{"compound": "Co2Ni3Cu", "space_group": "P-3m1, #164", "method": "EAM (force field)", "bulk modulus [GPa]": 172}
{"compound": "CdO (cadmium oxide)", "space_group": "Pm-3n, #223", "system": "(110) facet, film 8.8 angstroms in thickness", "method": "DFT (r2SCAN)", "ionization potential [eV]": 5.82}
{"compound": "Ag5Al7", "space_group": "P2/m, #10", "system": "neutral silver-site vacancy (next to 6 Ag and 6 Al), supercell size: 24 atoms, chemical potential limit: Al-rich", "method": "r2SCAN-L", "remark": "doubtful: it includes the strain energy of another functional's geometry", "E_f [eV]": 0.55}
{"compound": "ordered Cd0.6Zn0.4S", "space_group": "C2, #5", "method": "r2SCAN+D4", "calculated width of the largest electronic gap close to E_F [eV]": 1.903, "calculated HOMO-LUMO gap [eV]": 1.903}
{"compound": "YSc3Al4O12", "space_group": "Pm, #6", "method": "rMS-RPBEl", "remark": "doubtful", "electron band mass [m_0]": 3.53}
{"compound": "Y3IrPd2Al3", "space_group": "P31m, #157", "system": "gold atom occupying a palladium lattice site, site fraction 1/6", "method": "DFT (PBEsol)", "remark": "doubtful: the average over energy may be far from the value at the Fermi level itself, and can even change the other way", "DOS within ~0.4 eV of E_F [states/eV per atom]": 0.702}
{"compound": "ZrBi", "space_group": "P2_13, #198", "system": "neutral bismuth-site vacancy, simulation box of 32 atoms", "method": "DFT (r2SCAN)", "remark": "doubtful: the result may have an error that comes from the set-up or the analysis", "average outward displacement of the defect's nearest neighbors [Å]": -0.040}
{"compound": "Ti2Au2C", "space_group": "R-3m, #166", "method": "AM05", "DOS within ~0.2 eV of E_F [states/eV per atom]": 0.451}
{"compound": "Ta4Ir5", "space_group": "I4/mmm, #139", "method": "rVV10", "DOS within ~0.4 eV of E_F [states/eV per atom]": 0.652}
{"compound": "Ag2AlBO4", "space_group": "I-4", "system": "(100) surface, 7.2 Å film", "method": "DFT (r2SCAN)", "conduction band minimum below the vacuum level [eV]": 4.20}
{"compound": "(001)-oriented SrGa2Al surface", "space_group": "Pnma, #62", "system": "film 17.2 angstroms in thickness", "method": "hybrid DFT (HSE06)", "work function [eV]": 3.52}
{"compound": "FeIrPt6", "space_group": "I4/mmm, #139", "method": "DFT-LDA", "net magnetization [μB per atom]": 0.55}
{"compound": "La3Sb2S", "space_group": "P-3m1", "system": "(10-10) surface, 11.5 Å film", "method": "DFT (r2SCAN)", "average nearest-neighbour interatomic distance [Å]": 3.005, "film thickness (nucleus to nucleus) [Å]": 10.51, "min. internuclear distance [Å]": 2.773}
{"compound": "(101)-oriented ZrAu surface", "space_group": "P4/nmm, #129", "system": "film 12.2 angstroms in thickness", "method": "DFT (r2SCAN)", "DOS within ~0.2 eV of E_F [states/eV per atom]": 0.695}
{"compound": "SrPd4In6", "space_group": "I-42m, #121", "method": "DFT (PBEsol)", "DOS within ~0.4 eV of E_F [states/eV per atom]": 0.449, "shear modulus (VRH average) [GPa]": 31.38, "Hill Young's modulus E_H [GPa]": 84.01, "elastic stiffness c11 [GPa]": 134.8, "elastic stiffness c12 [GPa]": 56.75, "elastic stiffness c13 [GPa]": 62.83}
{"compound": "Ta2WMoS8", "space_group": "P3m1, #156", "system": "vanadium atom occupying a tantalum lattice site (site 1 of 2), site fraction 1/6", "method": "hybrid DFT (HSE06)", "largest on-site spin moment [μB]": 1.673}
{"compound": "(11-20)-oriented InAl2B2As5 surface", "space_group": "R3m, #160", "system": "film 3.8 angstroms in thickness", "method": "HISS", "ionization potential [eV]": 6.13}
{"compound": "Zr5TiBSb2", "space_group": "Amm2, #38", "method": "PET-OMat-S (machine-learned potential)", "bulk modulus [GPa]": 115}
{"compound": "MnCoNiSe3", "system": "phosphorus atom occupying a selenium lattice site (next to 2 Mn and 3 Ni) in a sheet, site fraction 1/18", "method": "DFT (PBEsol)", "remark": "doubtful", "work function [eV]": 4.69}
{"compound": "CaAlB3O7", "space_group": "Cmme, #67", "system": "neutral boron-site vacancy (site 1 of 2), 48-atom cell, μ_i = μ_i(pure element)", "method": "DFT-LDA", "remark": "doubtful: it includes the strain energy of another functional's geometry", "E_f [eV]": 11.66}
{"compound": "(010)-oriented MgMnZn6 surface", "space_group": "Amm2, #38", "system": "film 4.1 angstroms in thickness", "method": "DFT (r2SCAN)", "remark": "doubtful: it includes the strain energy of another functional's geometry", "surface energy [J/m^2]": 1.13}
{"compound": "BaUSi2O8", "space_group": "Cmcm, #63", "method": "DFT (PBEsol)", "a-axis lattice constant [Å]": 5.656, "cell parameter along the b axis [Å]": 16.44, "c-axis lattice parameter [Å]": 7.661}
{"compound": "UCo3", "space_group": "R-3m, #166", "system": "niobium atom occupying a uranium lattice site (20-fold site), with 11.1% niobium", "method": "PBEsol+SOC", "DOS within ~0.4 eV of E_F [states/eV per atom]": 1.634}
{"compound": "(001)-oriented HfRhAs surface", "space_group": "Pnma, #62", "system": "film 11.3 angstroms in thickness", "method": "optB86b-vdW", "work function [eV]": 4.20}
{"compound": "ScV2B6", "space_group": "P6/mmm, #191", "system": "manganese atom occupying a vanadium lattice site, site fraction 1/12", "method": "DFT (PBEsol)", "DOS within ~0.4 eV of E_F [states/eV per atom]": 0.313, "spin polarisation near the Fermi level [%]": 5.21, "M_tot per cell [μB]": 2.774, "largest on-site spin moment [μB]": 2.131}
{"compound": "CaN6", "space_group": "Fddd, #70", "method": "hybrid DFT (HSE06)", "a-axis lattice constant [Å]": 5.922, "cell parameter along the b axis [Å]": 11.09, "c-axis lattice parameter [Å]": 11.47, "observed": "a = 5.954, b = 11.036, c = 11.331 Å (single crystal, single-crystal X-ray diffraction, on the paper's own axes)"}
{"compound": "Rb3PoH", "space_group": "R-3m, #166", "system": "neutral rubidium self-interstitial, simulation box of 35 atoms", "method": "DFT (r2SCAN)", "largest host-atom relaxation distance [Å]": 0.798}
{"compound": "(010)-oriented Ag3SeF2 surface", "space_group": "Immm, #71", "system": "film 5.2 angstroms in thickness", "method": "TM", "calculated energy band gap [eV]": 0.00}
{"compound": "cotunnite-type MnF2", "space_group": "Pnma", "system": "(001) surface, 10.3 Å film", "method": "hybrid DFT (HSE06)", "remark": "not the ground state; doubtful: the cells may differ in a second way, such as a distortion that only some of them made, so their differences needn't come from the stated change", "ionization potential [eV]": 7.39}
{"compound": "Ga5AlSn", "space_group": "P4/mmm, #123", "system": "indium atom occupying a tin lattice site, site fraction 1/4", "method": "DFT (r2SCAN)", "DOS within ~0.4 eV of E_F [states/eV per atom]": 0.363}
{"compound": "BaTlO6I", "space_group": "P312, #149", "system": "neutral copper at an interstitial site, simulation box of 27 atoms", "method": "DFT (r2SCAN)", "M_tot per cell [μB]": 1, "largest on-site spin moment [μB]": 0.640}
{"compound": "Au2CuSn3", "space_group": "P6_322, #182", "method": "DFT (PBEsol)", "DOS within ~0.4 eV of E_F [states/eV per atom]": 0.353}